Computed values

Calculations on SrAsFeMnO<sub>6</sub> (R3) with PBE (remark: not the ground state) yield an E<sub>f</sub> of -1.64 eV per atom.
With PBE, we obtain for Ba<sub>3</sub>TaZr<sub>2</sub>O<sub>9</sub> (P4/mmm) an E<sub>f</sub> of -3.14 eV per atom.
With PBEsol, we obtain for ordered HgS<sub>0.5</sub>Se<sub>0.5</sub> (Cm) (remark: doubtful: it includes the strain energy of another functional's geometry) an E<sub>f</sub> of -0.21 eV per atom.
Calculations on SrPbBr<sub>4</sub> (P4/nmm) with MACE-MPA-0+D3(BJ) (machine-learned potential) yield an E<sub>f</sub> of -1.67 eV per atom.
Calculations on barium titanium sulfide (P6<sub>3</sub>/mmc) with PBE (remark: doubtful: it includes the strain energy of another functional's geometry) yield an E<sub>f</sub> of -1.71 eV per atom.
With PET-OMAD-S+D3(BJ) (machine-learned potential), we obtain for ordered Ga<sub>0.5</sub>In<sub>0.5</sub>N (R-3m) an E<sub>f</sub> of -0.08 eV per atom.
With PBE+U, we obtain for Ba<sub>4</sub>MnO<sub>5</sub> (I4/m) an E<sub>f</sub> of -2.60 eV per atom.
Calculations on potassium hexachlorotantalate(IV) (Fm-3m) with PBEsol (remark: doubtful: it includes the strain energy of another functional's geometry) yield an E<sub>f</sub> of -1.65 eV per atom. In experiments on it, the formation enthalpy is -1684 kJ/mol (powder, 298.15 K, National Bureau of Standards evaluation of thermochemical measurements).